Simulation summary

At the DFT (PBEsol) level, wurtzite AlN co-doped with Sr (25% of cation sites) and Ti (25% of cation sites) (stress-free, Al24Sr12Ti12N48 SQS supercell, one configuration) (remark: not checked against measurements) shows a cell parameter a of 3.373 Å and a c of 5.220 Å. According to DFT (PBEsol), the polar Pca2₁ phase of ZrO2 with 6.25 cat.% Sb and compensating vacancies on 1.56% of O sites (stress-free, Zr30Sb2O63 SQS supercell, one configuration) (remark: not checked against measurements) has a cell parameter a of 5.281 Å, a cell length b of 5.060 Å and a c of 5.090 Å. At the r2SCAN+rVV10 level, wurtzite AlN with Mg on 16.7% of the cation sites and Ge on 16.7% of the cation sites (stress-free, one quasi-random Al32Mg8Ge8N48 cell) (remark: not checked against measurements) shows a cell parameter a of 3.147 Å and a c of 5.047 Å. According to hybrid DFT (HSE06), aluminum- and cerium-doped Pca2_1 Hf0.5Zr0.5O2 with the two dopants on 6.25% and 3.12% of the cation sites respectively and 1.56% of the O sites vacant for charge compensation (stress-free, Zr15Hf14Al2CeO63 SQS supercell, one configuration) (remark: not checked against measurements) has a cell parameter a of 5.257 Å, a cell length b of 5.038 Å and a c of 5.059 Å. According to r2SCAN+rVV10, polar orthorhombic HfO2 (space group Pca2_1) with 3.12% of the cations replaced by Sc and 3.12% by Nb (stress-free, Hf30ScNbO64 SQS supercell, one configuration) (remark: not checked against measurements) has a cell parameter a of 5.228 Å, a cell length b of 5.013 Å and a c of 5.040 Å. At the DFT (r2SCAN) level, wurtzite AlN with Sc on 25% of the cation sites ((0001) film at -2% biaxial strain, one quasi-random Al36Sc12N48 cell) (remark: not checked against measurements) shows a cell parameter a of 3.159 Å and a c of 5.105 Å. According to DFT (PBEsol), NbAl3 (niobium trialuminide) (I4/mmm, tetragonal) (D0_22 structure) has a unit-cell edge length a of 3.825 Å and a lattice constant c of 8.571 Å. At the r2SCAN+rVV10 level, rutile TiO2 with 1 Nd for Ti and 1 Ta for Ti in 8 formula units (lowest arrangement found, stress-free, space group P1, the ideal rutile cell's axes a ≤ b) (remark: not checked against measurements; functionals give different forms of the rutile cell) shows a lattice parameter along the a axis of 4.718 Å, a unit-cell dimension b of 4.736 Å, a lattice constant c of 3.068 Å, a cell volume per formula unit of 34.23 Å³ and a max(abs(α − 90°), abs(β − 90°), abs(γ − 90°)) of 2.7 °. At the DFT (r2SCAN) level, wurtzite GaN co-doped with Mg (4.17% of cation sites) and Si (4.17% of cation sites) (stress-free, Ga44Mg2Si2N48 SQS supercell, one configuration) (remark: not checked against measurements) shows a cell parameter a of 3.179 Å and a c of 5.175 Å. According to DFT (r2SCAN), wurtzite-structure AlN with 33.3% of its cation sites occupied by Sc ((0001) film, +3% epitaxial strain, one Al32Sc16N48 SQS supercell) (remark: not checked against measurements) has a cell parameter a of 3.361 Å and a c of 4.803 Å. According to DFT-LDA, a (001) superlattice of rutile TiO2 and SnO2 (2 and 1 cation planes in turn, stress-free, space group P21/c, the ideal rutile cell's axes a ≤ b) (remark: not checked against measurements; the rutile cell can't hold a distortion that may lower it; its symmetry isn't settled) has a lattice parameter along the a axis of 4.615 Å, a unit-cell dimension b of 4.615 Å, a lattice constant c of 3.009 Å and a cell volume per formula unit of 32.04 Å³. According to r2SCAN+rVV10, NaTaO3 perovskite ((001) film at +3% biaxial strain, space group Cc, pseudocubic axes a ≤ b) (remark: not checked against measurements) has a lattice parameter along the a axis of 3.983 Å, a unit-cell dimension b of 3.983 Å, a lattice constant c of 3.829 Å, a cell volume per formula unit of 60.76 Å³, an average M–X–M angle between connected octahedra of 159.7 ° and a max(abs(α − 90°), abs(β − 90°), abs(γ − 90°)) of 0.1 °. According to DFT-LDA, layered hexagonal AlN co-doped with 33.3 cat% Mg and 16.7 cat% Ta, held flat (stress-free, Al24Mg16Ta8N48 SQS supercell, one configuration) (remark: not checked against measurements) has a cell parameter a of 3.428 Å and a c of 4.199 Å. According to hybrid DFT (HSE06), wurtzite AlN co-doped with In (8.33% of cation sites) and Y (8.33% of cation sites) (stress-free, Al40In4Y4N48 SQS supercell, one configuration) (remark: not checked against measurements) has a cell parameter a of 3.198 Å and a c of 5.086 Å. At the DFT (PBEsol) level, AlB2-type hafnium diboride (P6/mmm, hexagonal) shows a unit-cell edge length a of 3.128 Å and a lattice constant c of 3.447 Å. As measured, it has a = 3.14, c = 3.47 Å (C32). According to DFT (r2SCAN), rock-salt AlN co-doped with 8.33 at.% Ca and 8.33 at.% Zr (cation basis) (stress-free, Al40Ca4Zr4N48 SQS supercell, one configuration) (remark: not checked against measurements) has a cell parameter a of 4.187 Å. According to DFT (r2SCAN), cubic (B1) Al0.67Sc0.33N with 2.08% cation-site Ti and 2.08% anion-site C substitution (stress-free, Al31Sc16TiCN47 SQS supercell, one configuration) (remark: not checked against measurements) has a cell parameter a of 4.226 Å. At the DFT-LDA level, rock salt Al0.83Sc0.17N with Lu on 4.17% of the cation sites (stress-free, one quasi-random Al38Sc8Lu2N48 cell) (remark: not checked against measurements) shows a cell parameter a of 4.134 Å. At the hybrid DFT (HSE06) level, vacancy-compensated ZrO2:La (space group Pca21, 6.25 at.% La on a cation basis, 1.56% of O sites empty, dopants filling neighboring cation planes ⊥ c in turn) (variable-cell relaxation to zero stress, Zr30La2O63 supercell) (remark: not checked against measurements) shows a cell parameter a of 5.283 Å, a cell length b of 5.101 Å and a c of 5.126 Å. At the DFT (r2SCAN) level, wurtzite AlN co-doped with Zn (8.33% of cation sites) and Si (8.33% of cation sites) ((0001) film, +1% epitaxial strain, one Al40Zn4Si4N48 SQS supercell) (remark: not checked against measurements) shows a cell parameter a of 3.136 Å and a c of 4.967 Å. According to DFT (r2SCAN), PdPb2 (I4/mcm) has a unit-cell edge length a of 6.932 Å and a lattice constant c of 5.904 Å. Experiment gives PdPb2 (I4/mcm) a = 6.859, c = 5.838 Å. According to DFT (r2SCAN), LaPt4In (F-43m, cubic) has a unit-cell edge length a of 7.698 Å. At the DFT (PBEsol) level, AlN with 16.7% cation-site La doping in the layered-hexagonal (h-BN-type) phase, layers held planar (epitaxially strained to the (0001) plane of the wurtzite phase at +3% biaxial strain, single Al40La8N48 SQS) (remark: not checked against measurements) shows a cell parameter a of 3.348 Å and a c of 4.703 Å. According to DFT (PBEsol), GaN with 41.7% cation-site Sc doping in the layered-hexagonal (h-BN-type) phase, layers held planar (stress-free, Ga28Sc20N48 SQS supercell, one configuration) has a cell parameter a of 3.488 Å and a c of 4.505 Å.